ordered In0.5Al0.5As0.25Sb0.75(11-20) slab (#156), 4.4 Å film / EV93 / conduction band minimum below the vacuum level 3.20 eV
Ba2PtSi (#160) / HSE06 hybrid DFT / computed energy gap 0.00 eV
V2CoPd (#123) / DFT (PBEsol) / enthalpy of formation -0.21 eV per atom
Al4BN4P (#8) / RPA@r²SCAN / enthalpy of formation -0.96 eV per atom
ordered La2Br2.5Cl0.5 (#12), v(La)[0] (next to 4 Br and 2 Cl), 30-atom cell, from the pure elements / DFT-LDA (remark: doubtful: it includes the strain energy of another functional's geometry) / defect formation energy 0.48 eV
RhCo5Ni2 (#59) / vdW-DF2 / magnetization M 1.32 Bohr magnetons per atom
Zr3TiWSi3 (P-6c2), Sc substituting for Ti, 1 in 4 / r2SCAN meta-GGA / substitution energy 0.42 eV
ordered In0.75Al0.25Sb (#121), Hg(In) (site 2 of 2), 1 in 12 / r²SCAN+D3(BJ)-ATM / substitution energy 1.03 eV
rhombohedral LaAlO3 (R-3c) / r2SCAN meta-GGA / computed largest energy gap near the Fermi level 4.388 eV / computed occupied-unoccupied gap 4.388 eV; vs expt.: band gap = 5.6 eV (single crystal, optical measurement)
Ba2Au6AgZn(010) slab (#12), 13.8 Å film / HSE06 hybrid DFT / computed energy gap 0.00 eV
LaPdSi (P63/mmc), (11-20) surface, 6.3 Å film / PET-OMat-S (machine-learned potential) / surface energy per unit area 1.18 J/m²
Ta4Co5, (100) film, about 12 Å thick ({110} on the underlying cubic axes), with Rh for the outermost Co / HSE06 hybrid DFT / computed energy gap 0.00 eV